Computed values

1. ScGaIn2O6 [R3]: PBE mean electron mass 0.28 electron masses
2. CsAlF4 [I-4m2]: LDA elastic constant C33 41.91 GPa, elastic constant C44 21.85 GPa, Poisson's ratio (Hill average) 0.332, longitudinal speed of sound in a polycrystal 3.567 km/s, transverse speed of sound in a polycrystal 1.790 km/s, elastic Debye temperature 233.2 K
3. Ti3V2CN4 [R3m], +5.4% shear strain between [0001] and [1-100]: PBE theoretical band gap 0.00 eV
4. MnNiP [No. 189], biaxial ε_∥ = +1.6%, (11-20) plane: PBE density of states within about 0.2 eV of the Fermi level 0.582 states/eV per atom, spin polarisation near the Fermi level -59.97 %, largest spin moment on one atom 2.321 μB
5. Pb₂Sc₂Se₅ [No. 156], P3m1 ordering, 43% unlike pairs: rev-vdW-DF2 volume 26.9 Å³ per atom
6. Zr₂NbO₆ [No. 164], biaxial ε_∥ = +3%, (0001) plane: PBEsol density of states within about 0.2 eV of the Fermi level 0.654 states/eV per atom
7. SiGe [No. 51]: Tersoff (force field) (remark: without LO-TO splitting) top optical phonon 511 cm⁻¹ [expt.: Si0.5Ge0.5 (diamond-type random alloy, Fd-3m): highest zone-centre phonon 490 cm⁻¹ (film, 300 K, Raman scattering)]
8. Mn₆O [No. 162], +1.5% strain along the [0001] axis, no transverse cell relaxation: PBE density of states within about 0.2 eV of the Fermi level 1.192 states/eV per atom
9. WMoS4 [P-6m2]: PBE+D3(BJ) lowest optical phonon at the zone centre (negative if imaginary) 32.72 cm⁻¹, mean electronic relative permittivity 12.19, long-wavelength refractive index (mean over directions) 3.492
10. TaNbCN [No. 174]: PET-OMat-S (machine-learned potential) energy of formation -0.70 eV per atom
11. BaPbZr2O6 [P4/mmm], +1.6% uniaxial strain along [001]: PBEsol energy relative to the unstrained cell 3.054 meV/atom, uniaxial stress, positive in tension 4.220 GPa
12. Cd2Sb2O7 [Fd-3m], -2% biaxial strain in the (001) plane: HSE06@PBE theoretical smallest direct gap 2.127 eV
13. Pb₂CuTeO₆ [No. 87], biaxial ε_∥ = +1%, (001) plane: PBEsol (remark: doubtful: the gap is so narrow that the bands may be inverted) hole mass (harmonic mean over directions) 1.051 m_e
14. HgZn₂Sn [No. 216]: PBE+D3(BJ) theoretical band gap 0.00 eV
15. ZnV2O6 [C2]: r2SCAN (remark: doubtful: this method may have relaxed the cell to another structure than the given one) mean electron mass 3.78 electron masses
16. LiAlF₄ [No. 166]: PBE+D3(BJ) volume 9.7 Å³ per atom